Relaxed structures from a DFT study of interstitial Cu in MoO3 (Pnma)

They can include metastable forms and reference structures, such as a clean host or a free molecule. Learned potentials proposed many of the starting structures, and made any amorphous part.

A periodic cell (CuMo32O96, charge +1), relaxed in HSE06 with forces of up to 0.10 eV/Å left:
129
Lattice="0 7.3568 -7.8071 0 -7.3568 -7.8071 -13.7642 0 0" pbc="T T T"
Mo -5.413 0.902 -13.984
O -3.777 0.92 -13.783
O -5.931 -0.926 -13.683
O -1.254 -0.92 -13.737
O -12.646 0.91 -13.588
O -7.697 0.923 -13.644
O -9.892 -0.89 -13.513
Mo -8.253 -0.923 -13.343
Mo -1.461 -0.921 -12.028
Mo -1.469 2.759 -12.016
O -3.099 -0.92 -11.852
O -5.613 -2.74 -11.791
O -5.631 0.921 -11.785
O -3.104 2.759 -11.806
O -0.943 -2.759 -11.717
O -12.902 -0.919 -11.676
O -0.937 0.917 -11.712
O -12.926 2.759 -11.694
O -10.756 -2.771 -11.553
O -8.039 -0.91 -11.637
O -10.776 0.958 -11.6
O -8.09 2.759 -11.607
Mo -12.397 -2.763 -11.385
Mo -12.409 0.923 -11.366
Mo -5.4 -2.739 -10.086
Mo -5.424 0.927 -10.076
Mo -5.424 4.59 -10.076
O -3.761 -2.741 -9.903
O -3.787 0.93 -9.893
O -3.786 4.587 -9.893
O -5.919 -4.598 -9.801
O -1.291 -4.597 -9.834
O -7.7 -2.752 -9.775
O -5.931 -0.912 -9.761
O -1.276 -0.906 -9.828
O -5.963 2.758 -9.769
O -1.237 2.76 -9.821
O -12.621 -2.798 -9.676
O -12.574 0.925 -9.656
O -7.752 0.924 -9.735
O -12.576 4.593 -9.655
O -7.753 4.593 -9.733
O -9.816 -4.599 -9.609
O -9.886 -0.928 -9.643
O -9.905 2.758 -9.59
Mo -8.132 -4.598 -9.486
Mo -8.249 -0.915 -9.445
Mo -8.266 2.758 -9.407
Mo -1.494 -4.598 -8.13
Mo -1.488 -0.894 -8.122
Mo -1.469 2.759 -8.116
Mo -1.488 6.412 -8.122
O -3.109 2.759 -7.957
O -5.605 -6.431 -7.886
O -3.134 -4.598 -7.927
O -5.605 -2.766 -7.886
O -3.127 -0.896 -7.937
O -5.641 0.933 -7.883
O -5.64 4.584 -7.883
O -3.127 6.414 -7.937
O -0.964 -6.453 -7.821
O -7.906 -4.599 -7.784
O -0.965 -2.742 -7.819
O -12.944 -0.915 -7.798
O -0.944 0.928 -7.804
O -12.875 2.759 -7.774
O -0.944 4.59 -7.803
O -12.943 6.433 -7.798
O -10.815 -6.498 -7.696
O -13.08 -4.598 -7.745
Cu -10.563 -4.596 -7.734
O -10.815 -2.695 -7.7
O -8.062 -0.943 -7.733
O -8.06 2.758 -7.701
O -10.741 4.628 -7.65
O -8.061 6.461 -7.733
O -10.741 0.89 -7.649
Mo -12.507 -6.463 -7.481
Mo -12.507 -2.732 -7.481
Mo -12.38 0.926 -7.474
Mo -12.38 4.592 -7.474
Mo -5.413 -2.742 -6.177
Mo -5.422 0.93 -6.176
Mo -5.422 4.587 -6.176
O -3.777 -2.76 -5.975
O -3.783 0.94 -6.005
O -3.783 4.578 -6.004
O -5.961 -4.598 -5.855
O -1.303 -4.599 -5.918
O -5.93 -0.914 -5.876
O -1.254 -0.917 -5.93
O -5.953 2.758 -5.85
O -1.251 2.758 -5.934
O -9.777 -4.596 -5.849
O -7.695 -2.763 -5.837
O -12.643 -2.748 -5.781
O -12.59 0.9 -5.768
O -7.759 0.916 -5.846
O -12.589 4.618 -5.768
O -7.759 4.601 -5.847
O -9.892 -0.952 -5.706
O -9.914 2.758 -5.707
Mo -8.13 -4.598 -5.501
Mo -8.252 -0.917 -5.535
Mo -8.273 2.758 -5.544
Mo -1.46 -0.918 -4.221
Mo -1.461 2.759 -4.226
O -5.631 -2.761 -3.977
O -3.099 -0.92 -4.044
O -5.612 0.901 -3.984
O -3.1 2.759 -4.049
O -0.936 -2.756 -3.907
O -12.902 -0.92 -3.868
O -0.943 0.92 -3.908
O -12.91 2.759 -3.911
O -10.775 -2.796 -3.791
O -8.039 -0.931 -3.83
O -8.043 2.759 -3.835
O -10.756 0.932 -3.747
Mo -12.409 -2.762 -3.558
Mo -12.397 0.924 -3.578
Mo -5.4 0.899 -2.279
O -3.761 0.902 -2.095
O -5.931 -0.928 -1.954
O -1.275 -0.934 -2.021
O -7.699 0.912 -1.968
O -12.619 0.96 -1.868
O -9.886 -0.91 -1.835
Mo -8.249 -0.924 -1.637

A periodic cell (CuMo32O96, net moment 1 μB), relaxed in HSE06 with forces of up to 0.13 eV/Å left:
129
Lattice="0 7.3568 -7.8071 0 -7.3568 -7.8071 -13.7642 0 0" pbc="T T T"
Mo -5.478 0.905 -13.801
O -6.031 -0.943 -13.736
O -1.187 -0.918 -13.737
O -3.83 0.894 -13.7
O -12.514 0.914 -13.588
O -7.844 0.913 -13.64
O -9.981 -0.934 -13.532
Mo -8.339 -0.923 -13.357
Mo -1.388 -0.923 -12.026
Mo -1.383 2.758 -12.02
O -5.706 -2.735 -11.812
O -3.024 -0.945 -11.835
O -5.705 0.847 -11.779
O -3.023 2.758 -11.85
O -0.868 -2.764 -11.722
O -12.839 -0.922 -11.7
O -0.875 0.913 -11.712
O -12.84 2.758 -11.697
O -10.685 -2.767 -11.584
O -8.129 -0.939 -11.648
O -10.689 0.922 -11.572
O -8.166 2.759 -11.634
Mo -12.322 -2.76 -11.394
Mo -12.327 0.919 -11.389
Mo -5.535 -2.714 -10.095
Mo -5.466 0.929 -10.011
Mo -5.464 4.589 -10.007
O -3.89 -2.739 -9.894
O -3.823 0.918 -9.905
O -6.002 2.758 -9.87
O -3.821 4.6 -9.904
O -6.028 -4.598 -9.818
O -1.135 -4.598 -9.833
O -7.81 -2.76 -9.752
O -6.037 -0.929 -9.766
O -1.186 -0.929 -9.828
O -7.835 0.919 -9.758
O -1.189 2.758 -9.833
O -7.834 4.599 -9.757
O -12.519 -2.762 -9.683
O -12.533 0.919 -9.68
O -12.534 4.598 -9.68
O -9.972 -4.598 -9.623
O -9.981 -0.923 -9.643
O -9.988 2.759 -9.615
Mo -8.34 -0.911 -9.453
Mo -8.346 2.759 -9.462
Mo -8.331 -4.598 -9.446
Mo -1.264 -4.599 -8.128
Mo -1.389 -0.918 -8.119
Mo -1.404 2.758 -8.126
Mo -1.388 6.434 -8.119
Cu -4.802 -4.594 -8.004
O -3.043 2.758 -7.952
O -2.924 -4.602 -7.9
O -3.026 -0.95 -7.936
O -5.681 0.945 -7.926
O -5.68 4.572 -7.926
O -3.026 6.467 -7.936
O -5.683 -6.367 -7.792
O -0.829 -6.442 -7.814
O -12.84 -4.598 -7.793
O -5.685 -2.829 -7.789
O -0.83 -2.756 -7.813
O -12.828 -0.913 -7.798
O -0.888 0.918 -7.817
O -12.852 2.758 -7.803
O -8.114 2.759 -7.756
O -0.888 4.598 -7.816
O -12.827 6.43 -7.798
O -10.67 -6.444 -7.676
O -8.111 -4.598 -7.74
O -10.67 -2.752 -7.676
O -8.147 -0.92 -7.745
O -10.684 0.93 -7.672
O -10.684 4.587 -7.673
O -8.147 6.439 -7.745
Mo -12.307 -6.456 -7.488
Mo -12.307 -2.741 -7.488
Mo -12.322 0.927 -7.491
Mo -12.322 4.589 -7.491
Mo -5.497 0.923 -6.184
Mo -5.497 4.594 -6.183
Mo -5.477 -2.744 -5.988
O -3.858 0.919 -6.002
O -3.858 4.597 -6.001
O -1.151 -4.6 -5.915
O -3.829 -2.734 -5.892
O -6.031 -0.895 -5.928
O -1.187 -0.922 -5.93
O -7.819 0.926 -5.867
O -6.021 2.759 -5.901
O -1.204 2.758 -5.942
O -7.818 4.593 -5.868
O -6.039 -4.6 -5.759
O -12.514 -2.754 -5.781
O -7.844 -2.752 -5.832
O -12.532 0.924 -5.783
O -12.532 4.593 -5.782
O -9.978 -4.598 -5.747
O -9.981 -0.905 -5.725
O -9.969 2.759 -5.74
Mo -8.329 2.759 -5.553
Mo -8.339 -4.598 -5.538
Mo -8.339 -0.915 -5.549
Mo -1.387 -0.918 -4.219
Mo -1.381 2.758 -4.232
O -5.705 -2.689 -3.972
O -3.024 -0.896 -4.028
O -5.706 0.897 -4.006
O -3.016 2.758 -4.013
O -0.874 -2.754 -3.905
O -12.839 -0.918 -3.893
O -0.868 0.923 -3.914
O -12.843 2.758 -3.898
O -10.689 -2.762 -3.765
O -8.129 -0.899 -3.841
O -10.685 0.928 -3.778
O -8.13 2.76 -3.842
Mo -12.327 -2.759 -3.582
Mo -12.322 0.92 -3.587
Mo -5.534 0.875 -2.29
O -3.889 0.9 -2.089
O -6.036 -0.908 -1.961
O -1.185 -0.913 -2.021
O -12.518 0.922 -1.876
O -7.81 0.923 -1.945
O -9.98 -0.916 -1.836
Mo -8.34 -0.927 -1.646

A periodic cell (CuMo32O96, charge +2, net moment 1 μB), relaxed in DD-RSH-CAM with forces of up to 0.24 eV/Å left:
129
Lattice="0 7.3568 -7.8071 0 -7.3568 -7.8071 -13.7642 0 0" pbc="T T T"
Mo -5.436 0.888 -14.006
O -3.821 0.925 -13.791
O -5.947 -0.927 -13.692
O -1.254 -0.913 -13.748
O -12.659 0.915 -13.592
O -7.667 0.938 -13.617
O -9.835 -0.858 -13.543
Mo -8.22 -0.926 -13.328
Mo -1.434 -0.919 -12.054
Mo -1.436 2.759 -12.043
O -5.605 -2.739 -11.793
O -3.052 -0.913 -11.849
O -5.636 0.935 -11.783
O -3.053 2.759 -11.827
O -0.928 -2.755 -11.742
O -12.932 -0.911 -11.681
O -0.919 0.919 -11.729
O -12.949 2.759 -11.67
O -10.811 -2.762 -11.55
O -8.043 -0.904 -11.639
O -10.831 0.954 -11.598
O -8.065 2.759 -11.572
Mo -12.436 -2.759 -11.372
Mo -12.445 0.921 -11.341
Mo -5.405 -2.732 -10.105
Mo -5.437 0.931 -10.091
Mo -5.438 4.587 -10.091
O -3.789 -2.748 -9.904
O -3.821 0.942 -9.896
O -3.821 4.576 -9.896
O -5.938 -4.598 -9.821
O -1.274 -4.597 -9.828
O -7.676 -2.757 -9.79
O -5.937 -0.909 -9.78
O -1.265 -0.909 -9.825
O -5.982 2.759 -9.77
O -1.239 2.76 -9.825
O -9.782 -4.597 -9.652
O -12.657 -2.765 -9.688
O -7.731 0.926 -9.705
O -7.731 4.592 -9.704
Mo -8.086 -4.598 -9.585
O -9.832 -0.943 -9.616
O -12.587 0.913 -9.648
O -9.836 2.759 -9.575
O -12.587 4.605 -9.648
Mo -8.214 -0.911 -9.426
Mo -8.221 2.759 -9.356
Mo -1.46 -4.598 -8.145
Mo -1.469 -0.884 -8.141
Mo -1.449 2.759 -8.138
Mo -1.469 6.402 -8.141
O -3.068 2.759 -7.958
O -5.615 -6.43 -7.89
O -7.966 -4.598 -7.86
O -3.079 -4.598 -7.934
O -5.615 -2.765 -7.89
O -3.089 -0.9 -7.95
O -5.641 0.932 -7.879
O -5.64 4.586 -7.879
O -3.089 6.418 -7.95
O -0.925 -6.448 -7.832
O -13.012 -4.597 -7.758
O -0.925 -2.747 -7.831
O -12.947 -0.921 -7.778
O -0.93 0.925 -7.822
O -12.902 2.759 -7.772
O -0.929 4.593 -7.821
O -12.946 6.439 -7.778
O -10.908 -6.334 -7.726
Cu -10.035 -4.596 -7.707
O -10.909 -2.859 -7.726
O -8.025 -0.965 -7.735
O -8.042 2.759 -7.662
O -8.025 6.483 -7.735
O -10.784 0.905 -7.645
O -10.784 4.612 -7.645
Mo -12.57 -6.473 -7.462
Mo -12.571 -2.722 -7.461
Mo -12.405 0.937 -7.463
Mo -12.405 4.582 -7.463
Mo -5.435 -2.727 -6.199
Mo -5.431 0.936 -6.191
Mo -5.431 4.582 -6.191
O -3.821 -2.764 -5.984
O -3.812 0.937 -6.012
O -3.812 4.582 -6.012
O -9.698 -4.597 -5.851
O -6.007 -4.598 -5.879
O -1.265 -4.598 -5.929
O -5.947 -0.912 -5.885
O -1.254 -0.925 -5.941
O -5.957 2.759 -5.861
O -1.243 2.759 -5.945
O -12.66 -2.754 -5.784
O -7.667 -2.777 -5.81
O -12.604 0.909 -5.778
O -7.747 0.92 -5.831
O -12.604 4.609 -5.778
O -7.748 4.597 -5.832
O -9.835 -0.98 -5.735
O -9.868 2.759 -5.695
Mo -8.22 -0.913 -5.52
Mo -8.248 2.759 -5.547
Mo -8.046 -4.598 -5.429
Mo -1.429 2.759 -4.254
Mo -1.434 -0.92 -4.247
O -3.048 2.759 -4.051
O -5.636 -2.774 -3.976
O -3.052 -0.925 -4.042
O -5.605 0.9 -3.986
O -0.918 -2.757 -3.922
O -12.932 -0.928 -3.874
O -0.928 0.916 -3.935
O -12.939 2.759 -3.892
O -10.831 -2.792 -3.791
O -8.042 -0.935 -3.831
O -8.013 2.759 -3.836
O -10.811 0.924 -3.743
Mo -12.436 0.92 -3.565
Mo -12.445 -2.76 -3.534
Mo -5.405 0.893 -2.298
O -3.789 0.909 -2.097
O -5.937 -0.929 -1.973
O -1.264 -0.93 -2.018
O -7.676 0.918 -1.983
O -12.657 0.927 -1.881
O -9.832 -0.896 -1.809
Mo -8.214 -0.928 -1.619

A periodic cell (CuMo32O96, charge +1), relaxed in DD-RSH-CAM with forces of up to 0.13 eV/Å left:
129
Lattice="0 7.3568 -7.8071 0 -7.3568 -7.8071 -13.7642 0 0" pbc="T T T"
Mo -5.437 0.903 -14.004
O -3.821 0.924 -13.782
O -5.946 -0.924 -13.696
O -1.256 -0.917 -13.737
O -12.661 0.911 -13.586
O -7.673 0.926 -13.627
O -9.835 -0.889 -13.517
Mo -8.215 -0.923 -13.325
Mo -1.442 -0.921 -12.045
Mo -1.444 2.759 -12.033
O -5.613 -2.741 -11.795
O -3.061 -0.918 -11.848
O -5.633 0.924 -11.783
O -3.06 2.759 -11.807
O -0.933 -2.758 -11.732
O -12.937 -0.917 -11.664
O -0.924 0.917 -11.724
O -12.955 2.759 -11.671
O -10.814 -2.764 -11.557
O -8.022 -0.912 -11.636
O -10.836 0.949 -11.597
O -8.057 2.759 -11.597
Mo -12.435 -2.762 -11.368
Mo -12.449 0.922 -11.343
Mo -5.422 -2.74 -10.107
Mo -5.444 0.926 -10.092
Mo -5.444 4.591 -10.092
O -3.803 -2.744 -9.901
O -3.826 0.931 -9.892
O -3.826 4.587 -9.892
O -5.93 -4.598 -9.816
O -1.283 -4.597 -9.835
O -7.671 -2.754 -9.762
O -5.944 -0.913 -9.778
O -1.276 -0.905 -9.827
O -5.972 2.758 -9.778
O -1.238 2.76 -9.819
O -12.64 -2.787 -9.677
O -7.722 0.923 -9.719
O -7.722 4.594 -9.718
O -9.767 -4.599 -9.648
O -9.828 -0.932 -9.643
O -12.596 0.921 -9.65
O -9.846 2.758 -9.593
O -12.598 4.597 -9.65
Mo -8.107 -4.598 -9.479
Mo -8.211 -0.916 -9.427
Mo -8.227 2.759 -9.389
Mo -1.46 -4.598 -8.148
Mo -1.471 -0.893 -8.139
Mo -1.454 2.759 -8.132
Mo -1.471 6.411 -8.139
O -3.074 2.759 -7.955
O -5.61 -6.431 -7.888
O -3.078 -4.598 -7.924
O -5.609 -2.766 -7.888
O -3.089 -0.899 -7.934
O -5.642 0.93 -7.884
O -5.642 4.587 -7.884
O -3.089 6.417 -7.935
O -0.946 -6.452 -7.836
O -7.926 -4.599 -7.789
O -0.946 -2.744 -7.835
O -12.977 -0.911 -7.78
O -0.937 0.928 -7.816
O -12.909 2.759 -7.764
O -0.937 4.59 -7.815
O -12.976 6.429 -7.78
O -10.874 -6.513 -7.701
O -13.055 -4.598 -7.748
Cu -10.504 -4.597 -7.727
O -10.875 -2.681 -7.703
O -8.042 -0.945 -7.733
O -8.04 2.758 -7.699
O -10.8 4.627 -7.65
O -8.041 6.462 -7.733
O -10.8 0.891 -7.649
Mo -12.537 -6.476 -7.46
Mo -12.537 -2.72 -7.461
Mo -12.42 0.93 -7.457
Mo -12.419 4.588 -7.457
Mo -5.438 -2.743 -6.197
Mo -5.442 0.928 -6.195
Mo -5.443 4.589 -6.195
O -3.821 -2.764 -5.974
O -3.823 0.937 -6.004
O -3.823 4.581 -6.004
O -5.973 -4.598 -5.875
O -1.287 -4.598 -5.917
O -5.946 -0.915 -5.889
O -1.256 -0.92 -5.93
O -5.961 2.759 -5.869
O -1.25 2.759 -5.936
O -9.732 -4.597 -5.812
O -7.671 -2.765 -5.82
O -12.659 -2.75 -5.779
O -12.612 0.906 -5.768
O -7.728 0.915 -5.835
O -12.611 4.612 -5.768
O -7.728 4.602 -5.835
O -9.835 -0.952 -5.71
O -9.857 2.759 -5.708
Mo -8.102 -4.598 -5.472
Mo -8.215 -0.917 -5.518
Mo -8.235 2.758 -5.533
Mo -1.442 -0.918 -4.238
Mo -1.44 2.759 -4.245
O -5.633 -2.764 -3.976
O -3.061 -0.921 -4.041
O -5.612 0.901 -3.988
O -3.06 2.759 -4.048
O -0.924 -2.755 -3.918
O -12.938 -0.922 -3.857
O -0.933 0.919 -3.924
O -12.941 2.759 -3.891
O -10.836 -2.788 -3.788
O -8.022 -0.928 -3.829
O -10.814 0.925 -3.752
O -8.016 2.759 -3.842
Mo -12.435 0.923 -3.561
Mo -12.449 -2.76 -3.535
Mo -5.421 0.9 -2.299
O -3.803 0.904 -2.093
O -5.944 -0.927 -1.971
O -1.275 -0.934 -2.019
O -7.671 0.914 -1.956
O -12.638 0.948 -1.87
O -9.828 -0.907 -1.836
Mo -8.211 -0.923 -1.619

A periodic cell (CuMo32O96, net moment 1 μB), relaxed in DD-RSH-CAM with forces of up to 0.17 eV/Å left:
129
Lattice="0 7.3568 -7.8071 0 -7.3568 -7.8071 -13.7642 0 0" pbc="T T T"
Mo -5.547 0.899 -13.901
O -6.071 -0.951 -13.707
O -1.167 -0.915 -13.735
O -3.92 0.884 -13.731
O -12.504 0.913 -13.587
O -7.835 0.899 -13.634
O -9.948 -0.943 -13.546
Mo -8.327 -0.929 -13.335
Mo -1.344 -0.922 -12.041
Mo -1.341 2.757 -12.034
O -2.964 2.74 -11.865
O -5.725 -2.739 -11.784
O -2.961 -0.95 -11.826
O -5.751 0.812 -11.784
O -0.828 -2.763 -11.736
O -12.845 -0.921 -11.687
O -0.838 0.912 -11.721
O -12.844 2.758 -11.68
O -10.719 -2.767 -11.589
O -8.147 -0.951 -11.644
O -10.721 0.917 -11.569
O -8.158 2.746 -11.64
Mo -12.336 -2.759 -11.375
Mo -12.339 0.918 -11.369
Mo -5.611 -2.714 -10.092
Mo -5.533 0.931 -10.084
Mo -5.465 4.597 -9.999
O -3.907 0.913 -9.921
O -6.046 2.71 -9.862
O -3.844 4.612 -9.924
O -6.088 -4.587 -9.784
O -1.116 -4.597 -9.829
O -3.991 -2.774 -9.816
O -1.155 -0.931 -9.826
O -7.843 0.91 -9.754
O -1.169 2.759 -9.834
O -7.81 4.598 -9.75
O -12.509 -2.762 -9.682
O -7.807 -2.758 -9.724
O -6.083 -0.924 -9.742
O -12.53 0.918 -9.678
O -12.532 4.6 -9.679
O -9.942 -4.596 -9.627
O -9.961 -0.929 -9.632
O -9.943 2.77 -9.625
Mo -8.319 2.762 -9.45
Mo -8.32 -4.598 -9.419
Mo -8.34 -0.905 -9.425
Mo -1.219 -4.599 -8.144
Mo -1.342 -0.917 -8.135
Mo -1.365 2.759 -8.143
Mo -1.342 6.436 -8.137
Cu -4.742 -4.566 -8.025
O -2.986 2.762 -7.954
O -2.85 -4.613 -7.87
O -2.96 -0.95 -7.938
O -5.723 0.934 -7.931
O -5.693 4.599 -7.933
O -2.961 6.476 -7.938
O -5.725 -6.41 -7.825
O -0.784 -6.441 -7.827
O -12.839 -4.599 -7.779
O -0.788 -2.758 -7.826
O -12.832 -0.911 -7.782
O -0.856 0.92 -7.829
O -12.86 2.76 -7.792
O -8.113 2.76 -7.763
O -0.859 4.6 -7.829
O -12.835 6.427 -7.783
O -8.121 6.435 -7.752
O -10.7 -6.453 -7.679
O -8.133 -4.612 -7.73
O -10.7 -2.752 -7.672
O -5.751 -2.821 -7.693
O -8.156 -0.912 -7.737
O -10.717 0.938 -7.673
O -10.717 4.586 -7.675
Mo -12.318 -6.461 -7.468
Mo -12.319 -2.737 -7.466
Mo -12.335 0.93 -7.474
Mo -12.335 4.588 -7.475
Mo -5.54 0.917 -6.228
Mo -5.55 4.59 -6.216
O -3.919 0.927 -6.027
O -3.935 4.593 -5.987
O -1.107 -4.6 -5.909
Mo -5.479 -2.74 -5.918
O -3.845 -2.736 -5.887
O -6.053 -0.868 -5.901
O -1.162 -0.923 -5.929
O -7.812 0.932 -5.858
O -6.057 2.77 -5.918
O -1.183 2.76 -5.945
O -7.8 4.591 -5.857
O -6.048 -4.657 -5.789
O -12.509 -2.754 -5.778
O -7.857 -2.76 -5.816
O -12.528 0.928 -5.784
O -12.528 4.591 -5.785
O -9.948 -4.61 -5.735
O -9.945 -0.901 -5.731
O -9.931 2.763 -5.745
Mo -8.326 -4.597 -5.524
Mo -8.322 -0.921 -5.536
Mo -8.311 2.754 -5.532
Mo -1.335 2.76 -4.252
Mo -1.345 -0.915 -4.236
O -5.751 -2.733 -4.042
O -2.962 -0.874 -4.025
O -5.721 0.972 -4.043
O -2.949 2.768 -4.009
O -0.847 -2.752 -3.915
O -12.847 -0.918 -3.881
O -0.829 0.926 -3.93
O -12.851 2.759 -3.883
O -10.723 -2.758 -3.763
O -8.136 -0.892 -3.847
O -10.719 0.928 -3.782
O -8.133 2.766 -3.839
Mo -12.341 -2.758 -3.563
Mo -12.336 0.92 -3.57
Mo -5.601 0.899 -2.354
O -3.982 0.963 -2.073
O -6.07 -0.874 -2.047
O -1.157 -0.908 -2.02
O -12.51 0.922 -1.877
O -7.797 0.931 -1.939
O -9.925 -0.919 -1.838
Mo -8.304 -0.936 -1.635

A periodic cell (CuMo32O96, charge -1), relaxed in DD-RSH-CAM with forces of up to 0.17 eV/Å left:
129
Lattice="0 7.3568 -7.8071 0 -7.3568 -7.8071 -13.7642 0 0" pbc="T T T"
O -6.099 -0.924 -13.766
O -1.164 -0.918 -13.736
O -7.836 0.909 -13.657
O -3.927 0.902 -13.749
O -9.957 -0.927 -13.567
O -12.503 0.909 -13.594
Mo -5.55 0.886 -13.506
Mo -8.329 -0.93 -13.369
Mo -1.347 -0.925 -12.041
Mo -1.344 2.749 -12.032
O -2.964 2.733 -11.854
O -5.721 -2.686 -11.822
O -2.962 -0.933 -11.831
O -5.678 0.856 -11.779
O -0.827 -2.764 -11.737
O -12.842 -0.926 -11.693
O -8.139 -0.931 -11.678
O -0.834 0.907 -11.722
O -8.153 2.734 -11.667
O -12.841 2.75 -11.686
O -10.716 -2.764 -11.602
O -10.719 0.913 -11.581
Mo -12.331 -2.764 -11.385
Mo -12.335 0.912 -11.376
Mo -5.588 -2.74 -10.115
Mo -5.524 4.566 -10.03
O -6.097 -4.565 -9.862
O -3.962 -2.783 -9.866
O -3.895 4.577 -9.899
O -1.111 -4.601 -9.836
O -7.818 -2.757 -9.763
O -1.161 -0.934 -9.823
O -3.885 0.897 -9.79
O -6.049 2.741 -9.785
O -1.172 2.751 -9.828
O -7.844 4.577 -9.772
O -9.932 -4.588 -9.664
O -12.507 -2.766 -9.691
O -9.942 -0.926 -9.663
O -6.081 -0.942 -9.742
O -12.526 0.911 -9.684
O -7.814 0.906 -9.741
O -12.526 4.591 -9.685
Mo -5.502 0.911 -9.589
O -9.952 2.739 -9.647
Mo -8.306 -4.62 -9.457
Mo -8.324 2.751 -9.464
Mo -8.316 -0.926 -9.447
Mo -1.225 -4.601 -8.147
Mo -1.344 -0.924 -8.13
Mo -1.364 2.753 -8.135
Mo -1.344 6.428 -8.136
O -5.703 -6.403 -8.007
Cu -4.755 -4.649 -7.912
O -2.856 -4.575 -7.89
O -2.958 -0.967 -7.921
O -2.979 2.757 -7.933
O -5.719 4.59 -7.928
O -2.959 6.454 -7.94
O -0.794 -6.445 -7.829
O -12.834 -4.603 -7.785
O -8.13 -4.607 -7.766
O -5.712 -2.826 -7.783
O -0.782 -2.76 -7.827
O -12.829 -0.917 -7.788
O -8.146 -0.927 -7.754
O -5.655 0.919 -7.805
O -0.853 0.912 -7.825
O -8.127 2.748 -7.775
O -12.853 2.752 -7.796
O -0.848 4.593 -7.829
O -12.83 6.424 -7.79
O -8.155 6.43 -7.778
O -10.702 -6.449 -7.694
O -10.699 -2.755 -7.688
O -10.715 0.923 -7.681
O -10.716 4.579 -7.685
Mo -12.317 -6.461 -7.477
Mo -12.316 -2.746 -7.476
Mo -12.331 0.923 -7.48
Mo -12.332 4.583 -7.482
Mo -5.545 4.588 -6.197
Mo -5.533 -2.717 -6.019
O -3.919 4.599 -6.006
O -6.081 -4.629 -5.86
O -1.119 -4.606 -5.91
O -3.899 -2.729 -5.877
O -6.058 -0.937 -5.859
O -1.157 -0.933 -5.926
O -3.847 0.924 -5.881
O -6.062 2.807 -5.893
O -1.17 2.755 -5.942
O -7.836 4.6 -5.884
O -9.948 -4.61 -5.768
O -12.504 -2.761 -5.786
O -7.852 -2.765 -5.845
O -9.954 -0.913 -5.753
O -12.527 0.919 -5.789
O -7.832 0.92 -5.849
Mo -5.472 0.933 -5.824
O -9.941 2.757 -5.774
O -12.526 4.587 -5.791
Mo -8.323 -4.6 -5.554
Mo -8.327 -0.915 -5.553
Mo -8.315 2.755 -5.562
Mo -1.342 -0.928 -4.231
Mo -1.334 2.756 -4.247
O -5.754 -2.803 -3.969
O -2.955 -0.932 -4.02
O -2.946 2.78 -4.011
O -0.834 -2.765 -3.915
O -12.839 -0.926 -3.884
O -8.15 -0.929 -3.865
O -5.728 0.92 -3.934
O -0.835 0.917 -3.93
O -12.845 2.754 -3.89
O -8.15 2.777 -3.873
O -10.72 -2.775 -3.777
O -10.718 0.921 -3.79
Mo -12.336 -2.767 -3.57
Mo -12.333 0.914 -3.578
Mo -5.488 0.863 -2.053
O -3.851 0.885 -2.109
O -6.072 -0.965 -2.031
O -1.149 -0.919 -2.02
O -7.865 0.907 -1.972
O -9.95 -0.943 -1.865
O -12.513 0.917 -1.885
Mo -8.324 -0.929 -1.661
